{"compound": "Zr₃TiBi₂Sb₂", "space_group": "P3m1", "method": "r²SCAN", "volumetric mass density [g/cm3]": 8.179, "average nearest-neighbor distance ⟨d_NN⟩ [Å]": 2.867, "unit-cell parameter a [Å]": 4.126, "cell length c [Å]": 13.54, "⟨d⟩ from the Sb site to its 6 NNs [Å]": 2.838}
{"compound": "Cd2ThS4", "space_group": "Cmmm", "system": "on the lattice of Ca2ThS4", "method": "HSE", "calculated energy gap [eV]": 1.11}
{"compound": "NiCu₂", "space_group": "I4/mmm", "method": "vdW-DF-C09", "remark": "without LO-TO splitting", "highest optical phonon frequency at Γ [cm^-1]": 293}
{"compound": "TiHfIr₂", "space_group": "P4/mmm", "method": "SevenNet-l3i5 (machine-learned potential)", "remark": "without LO-TO splitting", "highest optical phonon frequency at Γ [cm^-1]": 232}
{"compound": "NbCo₄Al", "space_group": "F4̄3m", "method": "HSE", "lowest optical-branch frequency at the BZ center (negative for an imaginary mode) [cm^-1]": -35.53}
{"compound": "NbAu₃", "space_group": "Pmmn", "method": "GGA-PBEsol", "Debye temperature Θ_D from the average sound velocity [K]": 259.9}
{"compound": "MgLaCuGa", "space_group": "F-43m", "method": "PET-MAD-S 1.6 (machine-learned potential)", "v_L (polycrystal) [km/s]": 3.680, "transverse wave speed c_T in a polycrystalline solid [km/s]": 1.649, "Debye temperature Θ_D from the average sound velocity [K]": 199.4}
{"compound": "BeCN₂", "space_group": "I4̄m2", "system": "+2% uniaxial deformation along [001]", "method": "HSE06+BSE", "exciton binding energy (lowest direct state) [eV]": 1.171, "refractive index at 589 nm including excitonic effects": 2.032}
{"compound": "MgCu₂SnTe₃Se", "space_group": "Cm", "method": "r²SCAN", "average volume per atom [A^3/atom]": 28.4}
{"compound": "Ba₂CaB₂O₆", "space_group": "R3̄m", "method": "HSE06+BSE", "refractive index at 589 nm including excitonic effects": 1.896}
{"compound": "CsAg₂YCl₆", "space_group": "R3̄", "method": "TM", "formation energy per atom [eV atom⁻¹]": -1.59}
{"compound": "Sr₂CuO₃", "space_group": "Immm", "system": "-2% biaxial strain parallel to (010)", "lab value": "unstrained Sr2CuO3 (Immm): optical gap = 1.5 eV (roughly, the absorption edge, at an unstated temperature)", "method": "PBEsol+DMFT", "calculated energy gap [eV]": 0.00}
{"compound": "La₂Ni₃Ge", "space_group": "P6̄m2", "system": "-0.5% biaxial strain parallel to (0001)", "method": "GGA-PBEsol", "remark": "without LO-TO splitting", "highest optical phonon frequency at Γ [cm^-1]": 257}
{"compound": "Ge₇Sn₃", "space_group": "Imm2", "method": "AM05+SOC", "density of states N(E) averaged over approximately E_F ± 0.2 eV [states/eV per atom]": 0.064}
{"compound": "LaFeGe₃", "space_group": "I4mm", "system": "-1.5% biaxial strain parallel to (001)", "method": "SevenNet-0 (machine-learned potential)", "elastic strain energy [meV atom⁻¹]": 3.425, "half-trace of the in-plane stress tensor (compression negative) [GPa]": -1.926}
{"compound": "Mg₂Zn₃S₃Te₂", "space_group": "R3m", "system": "using the Cd₂Zn₃S₃Te₂ cell parameters", "method": "optB86b-vdW", "calculated minimum vertical band gap [eV]": 0.241}